First-principles data

PBE+D3(BJ) gives InAlS3 [P63/mmc] a second-order elastic constant C13 of 47.34 GPa, a second-order elastic constant C33 of 163.9 GPa, a second-order elastic constant C44 of 44.60 GPa, a Voigt-Reuss-Hill Poisson ratio ν_VRH of 0.328, a speed of sound (longitudinal, polycrystalline) of 5.752 km/s and an aggregate shear-wave velocity VS of 2.912 km/s.

PBEsol gives V4Co4N [Imm2] (uniaxial strain ε = -1% along [010]) an a-axis lattice constant of 5.723 angstrom, a lattice parameter b of 6.242 angstrom, a unit cell dimension c of 5.413 angstrom, a ρ_calc of 7.789 g/cm3, a mean nearest-neighbour distance of 2.008 angstrom and a shortest center-to-vertex distance in the N coordination polyhedron of 1.836 angstrom.

CHGNet 0.3.0 (machine-learned potential) predicts that a two-dimensional crystal of vanadium(IV) selenide (VSe2) has a wavenumber of the lowest-lying optical phonon at the Brillouin zone centre (negative if imaginary) of 73.90 cm^-1.

PET-OMat-S (machine-learned potential) gives HfZrMo2Si2 [Pmc2_1] a bulk modulus B0 of 177 GPa.

rSCAN gives Ag2VNbO6 [Fm-3m] an electron effective mass of 0.34 mₑ.

rev-vdW-DF2 gives Ge2InSbSe5 [R3m] a ΔEf of -0.31 eV per atom.

PET-MAD-S 1.6 (machine-learned potential) predicts that PtPb4 [Ccce] has a wavenumber of the lowest-lying optical phonon at the Brillouin zone centre (negative if imaginary) of 28.53 cm^-1.

PBE predicts that GeSi3O8 [P3] (-1.5% biaxial strain parallel to (0001), zero out-of-plane strain) has a direction-averaged hole mass mh (harmonic mean) of 1.939 mₑ, an elastic strain energy of 2.246 meV atom⁻¹ and an average in-plane stress (tensile positive) of -1.162 GPa.

SevenNet-l3i5 (machine-learned potential) predicts that NbSF2 [P4/mmm] has a polycrystalline shear modulus in the Voigt-Reuss-Hill approximation of 39.01 GPa, a Hill-averaged Young's modulus of 103.1 GPa, a second-order elastic constant C11 of 244.0 GPa, a second-order elastic constant C12 of 2.28 GPa, a second-order elastic constant C13 of 16.63 GPa and a second-order elastic constant C33 of 319.1 GPa.

PBEsol gives ZrW [Cmmm] (in the ZrTa lattice) a bulk modulus B0 of 132 GPa.

r2SCAN gives Hf2Al3C4 [P63/mmc] an a-axis lattice constant of 3.324 angstrom, a unit cell dimension c of 22.05 angstrom, a ρ_calc of 7.647 g/cm3 and a mean nearest-neighbour distance of 2.095 angstrom.

PBE gives HfZr5Ti4Si6 [Amm2] (+3% biaxial strain in the (001) plane) a theoretical band gap Eg of 0.00 eV.

r2SCAN gives YF3 [Pm-3m] a bulk modulus B0 of 77 GPa.

PBE predicts that WNbCN [Pm] has an average DOS within approximately ±0.2 eV of the Fermi level of 0.518 states/eV per atom.

PBE+D3 predicts that a two-dimensional crystal of SrPbPI (remark: doubtful) has an electron affinity χ of 4.96 eV.

PBEsol gives Hf3TiNb2N6 [C2/m] (uniaxial strain ε = -3% along [001]) an average DOS within approximately ±0.4 eV of the Fermi level of 0.356 states/eV per atom.

PBE predicts that AgIn [P3m1] has an a-axis lattice constant of 3.187 angstrom, a unit cell dimension c of 9.964 angstrom, a ρ_calc of 8.440 g/cm3 and a mean nearest-neighbour distance of 2.969 angstrom.

PBEsol gives Sr2BiNbO6 [Pmm2] (on the lattice of Ba2BiNbO6) (remark: doubtful) a direction-averaged hole mass mh (harmonic mean) of 1.071 mₑ.

PBEsol predicts that HgZnTe2 [R3m] (under biaxial strain of +1.2% in the (0001) plane) has an elastic strain energy of 2.132 meV atom⁻¹ and an average in-plane stress (tensile positive) of 0.951 GPa.

r²SCAN+D3(BJ) predicts that geikielite (magnesium titanium trioxide) [R-3] has a bulk modulus B0 of 184 GPa. Measurements on MgTiO3 (R-3) find a bulk modulus of 161 GPa (single crystal, high-pressure single-crystal X-ray diffraction).

PBEsol predicts that Hf2TiNbO8 [Cm] has a magnetization M of 0.04 μB per atom.

LDA gives Li2MnO3 [C2/m] (remark: not the ground state; doubtful: it relaxed to a cell whose proportions differ from the given one's by over 8%) a largest single-site spin moment (m_max) of 1.578 Bohr magnetons. In experiments on Li2MnO3 (monoclinic layered honeycomb, C2/m), the ordered moment is 2.29 μB (single crystal, for Mn, 10 K, single-crystal neutron diffraction).

PBE predicts that a two-dimensional crystal of ReSeTe (remark: without LO-TO splitting) has an ω_max(Γ) of 249 cm^-1.

LDA gives PbGeCSe [R3m] (remark: doubtful: it includes the strain energy of another functional's geometry) a ΔEf of 0.38 eV per atom.

PBEsol gives a two-dimensional crystal of TiVO4 (biaxial in-plane strain ε = +0.8%) a WF of 6.20 eV.

PET-OMat-S (machine-learned potential) gives orthorhombic chromium monoboride (uniaxial strain ε = -1% along [010]) a volume per atom of 8.3 Å³ per atom. Measurements on unstrained CrB (Cmcm) find a volume of 8.55 Å³/atom (diffraction).

PBEsol predicts that AlBiFe2O6 [R3] (under uniaxial strain of +3% in the [0001] direction, other dimensions fixed) has a direction-averaged hole mass mh (harmonic mean) of 1.641 mₑ, a largest single-site spin moment (m_max) of 3.674 Bohr magnetons, an elastic strain energy of 5.536 meV atom⁻¹ and a uniaxial stress (tension positive) of 5.742 GPa.

PBE gives a two-dimensional crystal of Re2SSe3 a ΔEf of -0.25 eV per atom.

PBEsol predicts that Li3Ni3AgO8 [R-3m] (under biaxial strain of +3% in the (0001) plane) has a magnetization M of 0.21 μB per atom.

PBE predicts that Sn5Ge3Si2 [Cm] (under biaxial strain of -0.5% in the (001) plane) has an a-axis lattice constant of 14.32 angstrom, a lattice parameter b of 4.336 angstrom, a unit cell dimension c of 10.64 angstrom, a ρ_calc of 4.988 g/cm3, a mean nearest-neighbour distance of 2.589 angstrom and a shortest center-to-vertex distance in the Sn coordination polyhedron of 2.627 angstrom.

PBEsol predicts that NbWIr6 [P-6m2] (uniaxial strain ε = -2% along [0001]) has an average DOS within approximately ±0.2 eV of the Fermi level of 0.420 states/eV per atom, an elastic strain energy of 11.80 meV atom⁻¹ and a uniaxial stress (tension positive) of -13.02 GPa.

PBE gives CrNb3N4 [R-3m] a volume per atom of 10.3 Å³ per atom.